Computed values

1. SnSiGe$_{2}$ (R3m, #160): PBE (remark: doubtful) average DOS within approximately ±0.2 eV of the Fermi level 0.049 states/eV per atom
2. C15 TaV$_{2}$: PBE average volume per atom 15.1 Å3/atom; vs expt.: volume = 15.29 Å³/atom (diffraction)